At the PBEsol+D3(BJ) level, neutral copper at an interstitial site (Cu_i) in BaAlGeF (No. 129) (32-atom supercell, referenced to the pure elements) (remark: doubtful: it includes the strain energy of another functional's geometry) shows a defect formation energy of 1.3 eV. According to r²SCAN, the (10-10) Hf2Mn3Ga surface (No. 194) (12.7 Å thick) has a net magnetization of 1.4 μB per atom. At the HSE level, gallium on the hafnium site (Ga_Hf) in dihafnium sulfide (Hf2S) (No. 194) (1 out of 16) (remark: doubtful: it includes the strain energy of another functional's geometry) shows a substitutional energy of 1.1 eV. At the SG4 level, the (010) Y3FeAg surface (No. 11) (3.8 Å thick) shows an electronic DOS in a window of about ±0.2 eV centered on the Fermi energy of 0.855 states/eV per atom. According to DFT-LDA, CaPb4S5 (No. 71) (remark: doubtful: it includes the strain energy of another functional's geometry) has a ΔH_f of -0.9 eV atom⁻¹. At the r²SCAN level, a neutral nitrogen vacancy (V_N) (site 1 of 2) in YHf5N6 (No. 12) (36-atom supercell, referenced to the pure elements) (remark: doubtful) shows a defect formation energy of 3.6 eV. At the PET-OMAD-S (machine-learned potential) level, a neutral Mg vacancy in SrMgPdZn (R3m) (32-atom cell, from the pure elements) shows a defect formation energy of 1.1 eV. At the GGA-PBEsol level, Si substituting for C (next to 5 Hf and 1 Mo) in Hf3MoC4 (P-1) (1 in 16) shows a substitutional energy of 3.1 eV. According to r²SCAN, aluminum on the silicon site (Al_Si) (6-fold site) in SrAu3Si2 (No. 2) (1 out of 8) has an electronic DOS in a window of about ±0.4 eV centered on the Fermi energy of 0.344 states/eV per atom. At the DFT-LDA level, the (110) surface of Y4AgIn (P4/mmm) (5.0 Å film) shows a workfunction of 2.8 eV. At the HSE level, the (010) facet of digallium trisulfide (Ga2S3) (No. 8) (5.5 Å thick) shows a calculated E_g of 2.3 eV. In the lab, bulk Ga2S3 (Cc) shows a band gap of 2.8 eV. At the B3PW91 level, InGeI3 (Cmcm) shows a calculated largest gap near E_F of 2.744 eV and a calculated highest occupied to lowest unoccupied eigenvalue gap of 2.744 eV. At the r2SCAN+rVV10 level, a neutral potassium vacancy (V_K) in potassium magnesium trichloride (KMgCl3) (No. 127) (40-atom supercell, referenced to the pure elements) shows a defect formation energy of 6.0 eV. According to r2SCAN+D3(BJ), ruthenium on the antimony site (Ru_Sb) in famatinite Cu3SbS4 (No. 121) (1 out of 4) has a substitutional energy of -0.2 eV. At the vdW-DF3-opt2 level, a neutral tantalum vacancy (V_Ta) (6-fold site) in Zr2Ta4C5Si (No. 6) (24-atom supercell) shows an electronic DOS in a window of about ±0.4 eV centered on the Fermi energy of 0.308 states/eV per atom. At the r²SCAN level, a neutral O vacancy (next to 1 Bi and 2 Cu) in Cu2Bi5O12 (C2/m) (38-atom cell) shows an average outward relaxation of the first-neighbor shell around the defect of -0.040 Å and a displacement d_max of the most displaced host atom of 0.436 Å. According to HSE, tin on the aluminum site (Sn_Al) in Ga3AlN4 (No. 42) (1 out of 4) has a calculated largest gap near E_F of 2.847 eV and a calculated highest occupied to lowest unoccupied eigenvalue gap of 0.000 eV. Measurements on Ga3AlN4 (alloy, P63mc) find a band gap of 3.95 eV (film, 106 nm, 300 K, spectroscopic ellipsometry). At the r²SCAN level, the (100) La2FeAlO6 surface (No. 87) (10.8 Å thick) (remark: not the ground state) shows an E_vac − E_CBM of 4.0 eV. At the PET-OMat-S (machine-learned potential) level, scandium on the titanium site (Sc_Ti) (12-fold site) in TiW (No. 146) (1 out of 16) shows a substitutional energy of 0.9 eV. At the r²SCAN level, the (11-20) La4InGa3 surface (No. 166) (5.3 Å thick) (remark: doubtful: the cells may differ in a second way, such as a distortion that only some of them made, so their differences needn't come from the stated change) shows a film thickness (nucleus to nucleus) of 3.246 Å. According to PBEsol+DMFT, βII-dilithium manganese silicate has a maximum long-time d-shell magnetic moment in the paramagnetic phase of 4.838 μ_B and a largest instantaneous d-shell moment m_inst of 4.854 μ_B. According to r²SCAN, neutral fluorine at an interstitial site (F_i) in Sn7SiGe8 (No. 1) (32-atom supercell, referenced to the pure elements) (remark: doubtful) has a defect formation energy of -2.7 eV. At the HSE level, sodium on the zinc site (Na_Zn) in B3 zinc monoxide (1 out of 16) shows a calculated largest gap near E_F of 2.540 eV and a calculated highest occupied to lowest unoccupied eigenvalue gap of 0.000 eV. As measured, undoped ZnO (zinc blende, F-43m) has a band gap of 3.27 eV. At the GGA-PBEsol level, a (10-11)-oriented slab of Ta6Mo (roughly 8 Å in thickness, corresponding to a {653} face of the cubic parent) shows a cell length a of 7.080 Å, a unit-cell edge length b of 7.080 Å, a mean nearest-neighbour (NN) spacing of 2.691 Å and a z_max − z_min of the atomic positions of 7.300 Å.